When rocksalt CaSe [Fm-3m] (at 0.5 GPa) is calculated with DFT (PBE) (remark: without LO-TO splitting), the highest Γ-point phonon frequency is 173 cm⁻¹. Experimentally, CaSe (Fm-3m) at ambient pressure has a highest zone-centre phonon of 168 cm⁻¹ (single crystal, infrared reflection).

We ran DFT (PBEsol) on ScZnInO4 [R3m] (remark: without LO-TO splitting) and found that its highest Γ-point phonon frequency is 626 cm⁻¹.

When V2PbBaO6 [P-6m2] is calculated with PET-OMat-S (machine-learned potential) (remark: without LO-TO splitting), the highest Γ-point phonon frequency is 648 cm⁻¹.

We ran PBE+D3(BJ)+SOC on a sheet of InTe (on the lattice of InSe) (remark: without LO-TO splitting) and found that its highest Γ-point phonon frequency is 221 cm⁻¹.

When SnTi [P63/mmc] is calculated with PET-OMAD-S (machine-learned potential) (remark: without LO-TO splitting), the highest Γ-point phonon frequency is 267 cm⁻¹.

When CaNaSb [P4/nmm] is calculated with MACE-MPA-0 (machine-learned potential) (remark: without LO-TO splitting), the highest Γ-point phonon frequency is 198 cm⁻¹.

When zinc-blende InAs [F-43m] (+1.5% uniaxial strain along [111], other dimensions held) is calculated with DFT (PBE) (remark: without LO-TO splitting), the highest Γ-point phonon frequency is 198 cm⁻¹. In the lab, unstrained InAs (F-43m) shows a highest zone-centre phonon of 221.8 cm⁻¹ (polycrystal, 295 K, micro-Raman).

When Pb3Si3CGe5 [P3m1] is calculated with PET-OMat-S (machine-learned potential) (remark: without LO-TO splitting), the highest Γ-point phonon frequency is 441 cm⁻¹.

When alpha-Ti (+1% uniaxial strain along [1-100]) is calculated with PET-OMAD-S (machine-learned potential) (remark: without LO-TO splitting), the highest Γ-point phonon frequency is 224 cm⁻¹.

We ran MACE-MPA-0 (machine-learned potential) on V6TaN7 [R-3] (remark: without LO-TO splitting) and found that its highest Γ-point phonon frequency is 547 cm⁻¹.

We ran MACE-MPA-0 (machine-learned potential) on EuGe2-type CaSi2 (-2.25% biaxial strain in the (11-20) plane, other dimensions held) (remark: without LO-TO splitting) and found that its highest Γ-point phonon frequency is 424 cm⁻¹. In the lab, unstrained CaSi2 (layered Zintl phase, R-3m) shows a highest zone-centre phonon of 415 cm⁻¹ (powder, Raman spectroscopy).

We ran DFT (PBEsol) on Cd2SeTe [P-4m2] (-0.8% biaxial strain in the (001) plane) (remark: without LO-TO splitting) and found that its highest Γ-point phonon frequency is 170 cm⁻¹.